Calculated properties

- trigonal Ta<sub>4</sub>WTiC<sub>6</sub> (P3m1): DFT (PBEsol) theoretical energy gap 0.0 eV
- GaAlN2 (P3m1), -1.5% biaxial strain in the (0001) plane: HSE06@PBE theoretical energy gap 4.1 eV
- NaLaPd10 (P6/mmm): DFT (PBE) density of states within about 0.4 eV of the Fermi energy 0.833 states/eV per atom
- BaMoP2O8 (C2/m), -0.8% biaxial strain in the (001) plane: DFT (PBEsol) (remark: doubtful: differences from other cells or methods may come from unequal k-meshes, smearings or other settings) maximum site-projected spin moment 1.667 Bohr magnetons; vs lab value: BaMoP2O8 (C2/m): ordered moment 1.42 μB (for Mo, with a calculated covalent form factor, at 1.5 K, by neutron diffraction, on a powder)
- double perovskite barium magnesium tungstate (Fm-3m): DFT (r2SCAN) a 8.114 Å, calculated density 7.196 g/cm³, average nearest-neighbor distance 2.142 Å; vs lab value: a = 8.112 Å (single crystal, 300 K, single-crystal X-ray diffraction)
- GST-124, ultrathin sheet, biaxial strain ε<sub>∥</sub> = +1%: DFT (PBE) average nearest-neighbor distance 2.992 Å, thickness between the outermost atoms 11.03 Å, shortest Ge–neighbor distance in the first coordination shell 2.844 Å, maximum first-shell bond length around germanium 2.844 Å
- hexagonal lutetium monoselenide (P6<sub>3</sub>mc): DFT (PBE) (remark: doubtful: it includes the strain energy of another functional's geometry) ΔE relative to the B1 phase 418.1 meV per atom
- ScSr2VO6 (P4/mmm): CHGNet 0.3.0 (machine-learned potential) average volume per atom 13 Å^3/atom
- trigonal CoIr<sub>3</sub>Ni<sub>2</sub>Si<sub>3</sub> (P3m1): TPSS (remark: doubtful: it includes the strain energy of another functional's geometry) formation enthalpy -0.2 eV atom⁻¹
- ZrSnS<sub>2</sub>Se<sub>2</sub>, ultrathin sheet, biaxial strain ε<sub>∥</sub> = +3%: revPBE theoretical energy gap 0.4 eV
- Sc4YN5 (R-3m): DFT (r2SCAN) calculated density 4.652 g/cm³, average nearest-neighbor distance 2.286 Å, a 3.246 Å, cell parameter along the c axis 39.75 Å, mean bond length between the Y site and its 6 nearest neighbours 2.372 Å
- L11 PtPd (R-3m), (0001) plane strained biaxially by -3%: DFT (PBEsol) average volume per atom 14 Å^3/atom